Calculated properties

Q: What does r²SCAN+U give for Cr2 F15 Li9 (#12) (remark: the magnetic order is undecided)?
A: The net magnetization is 0.23 μB per atom.

Q: What does HSE06 hybrid DFT give for NaSr4B3N6 (Im-3m)?
A: The computed E_gap is 3.11 eV.

Task: estimate the r²SCAN+D4 result for B2 Mo2 Se5 Te1 (#156).
Answer: computed E_gap 0.73 eV

Q: What does r2SCAN meta-GGA give for Au4 Ca1 Li2 (#139)?
A: The D_calc is 10.76 g/cc, the signed distance to the hull of all other phases (positive above) is 5 meV per atom, the cohesive energy (E_coh) is 3.33 eV/atom and the DOS at EF is 0.26 per eV per atom.

Q: What does r2SCAN meta-GGA give for MAX-phase Zr2InN?
A: The D_calc is 7.40 g/cc, the signed distance to the hull of all other phases (positive above) is -38 meV per atom and the DOS at EF is 0.39 per eV per atom.
Experimentally, it has a density of 7.53 g/cm³ (theoretical density from lattice parameters).

Q: What does r2SCAN meta-GGA give for Ga1 K3 O3 (#12)?
A: The average volume per atom is 17.7 Å³ per atom.

Q: What does r2SCAN meta-GGA give for B4 Co4 Gd1 (#137)?
A: The average volume per atom is 9.7 Å³ per atom.

Task: estimate the r2SCAN meta-GGA result for Al1 In2 La1 Zn1 (#107).
Answer: ω_max(Γ) without LO-TO splitting 335 cm⁻¹, frequency of the lowest-lying optical mode 59 cm⁻¹ and ν(La) for oscillation in unison with its own images 80 cm⁻¹

Task: estimate the GGA-PBEsol result for Hg2 I1 Sr2 (#194).
Answer: electrical resistivity at 300 K 54.0 μΩ·cm

Task: estimate the r²SCAN+rVV10 result for F2 Si1 (#12).
Answer: average volume per atom 14.8 Å³ per atom

Q: What does r2SCAN meta-GGA give for Cd1 K1 Li1 S2 (#119)?
A: The average volume per atom is 23.4 Å³ per atom.

Task: estimate the r2SCAN meta-GGA result for KCuTiS3 (Pnma).
Answer: average volume per atom 20.6 Å³ per atom

Q: What does vdW-DF3-opt2 give for O2 Zr1 (#137)?
A: The average volume per atom is 11.3 Å³ per atom.
In experiments on it, the volume is 11.13 Å³/atom (diffraction).

Q: What does r2SCAN meta-GGA give for CaSbS2Br (Pnma)?
A: The net magnetization is 0.00 μB per atom.

Q: What does GGA-PBEsol give for LaNiC2 (Cc)?
A: The electrical resistivity at 300 K is 102.2 μΩ·cm.

Q: What does GGA-PBEsol give for Se1 Sn1 Th1 (#139)?
A: The electron-phonon resistivity at 300 K along the direction of highest conductivity is 8.44 μΩ·cm, the ratio of the resistivity along the least conductive direction to that along the most conductive is 16.62, the resistivity due to phonon scattering at 77 K, calculated with Ziman's formula is 2.21 μΩ·cm, the phonon-limited TCR at 300 K is 0.35 % per K, the τ_Drude(300 K) is 20.3 fs and the plasma frequency (PBEsol) is 4.43 eV.

Q: What does HSE06, of the electrons alone, at long wavelengths give for Y2(CO3)3 (Cm)?
A: The birefringence is 0.133 and the refractive index n is 1.682.

Task: estimate the r²SCAN+rVV10 result for Al2 Ge1 N4 Zn1 (#31).
Answer: net magnetization 0.00 μB per atom

Q: What does r2SCAN meta-GGA give for Li4(OH)3Cl (P21/m)?
A: The net magnetization is 0.00 μB per atom.

Q: What does HSE06 hybrid DFT give for Li5 Na1 Sb2 (#160)?
A: The computed E_gap is 1.17 eV.

Q: What does r2SCAN meta-GGA give for B2 O6 Sr3 (#167)?
A: The highest hole effective mass in any crystal direction is 14.44 mₑ, the splitting between the top two valence bands at the VBM is 0.16 eV, the minimum energy separation to the next conduction band for states near the CBM is 1.06 eV, the closest approach in energy of the top valence band to the next lower band around the VBM is 0.00 eV, the energy separation between the CBM and the opposite-spin conduction band edge is 0.00 eV and the magnitude of the exchange splitting of the valence band edge is 0.00 eV.

Q: What does r²SCAN+D4, averaged at 300 K give for tetragonal AgI?
A: The mean hole effective mass mh* is 0.78 mₑ.

Task: estimate the GGA-PBEsol result for B2 N3 Sc2 Y1 (#65).
Answer: average volume per atom 10.9 Å³ per atom

Q: What does r2SCAN meta-GGA give for Al2 C3 Pa1 Y1 (#10)?
A: The D_calc is 6.78 g/cc, the signed distance to the hull of all other phases (positive above) is 27 meV per atom, the cohesive energy (E_coh) is 6.26 eV/atom and the DOS at EF is 0.17 per eV per atom.

Q: What does r2SCAN meta-GGA give for Ba1 Sr1 Tl6 (#187)?
A: The D_calc is 9.40 g/cc, the signed distance to the hull of all other phases (positive above) is 21 meV per atom, the cohesive energy (E_coh) is 2.39 eV/atom and the DOS at EF is 0.47 per eV per atom.

Q: What does r²SCAN, for the best-conducting or the mean polarisation give for O1 Zr3 (#182) (wavelength: 633, thickness: 10)?
A: The first plasmon energy Ep (best-conducting or mean polarisation) is 8.87 eV.

Q: What does r2SCAN meta-GGA give for Ba1 Cu1 Ge1 (#194)?
A: The electrical resistivity of a square nanowire 8 nm wide at 300 K (r2SCAN) is 32.0 μΩ·cm.

Task: estimate the r2SCAN meta-GGA result for Al2 C1 Co2 Y1 (#123).
Answer: average volume per atom 13.7 Å³ per atom

Task: estimate the HSE06 hybrid DFT result for As1 Li1 S1 Se1 (#9).
Answer: computed Eg^dir 1.16 eV

Q: What does r²SCAN+rVV10 give for Cs1 Sb3 Te2 (#8)?
A: The signed distance to the hull of all other phases (positive above) is 78 meV per atom.

Task: estimate the r2SCAN meta-GGA result for Be1 Pd2 (#139).
Answer: root-mean-square band velocity at EF 9.08 10⁵ m/s

Task: estimate the HSE06 hybrid DFT result for Cl1 F2 K1 (#123).
Answer: average volume per atom 20.4 Å³ per atom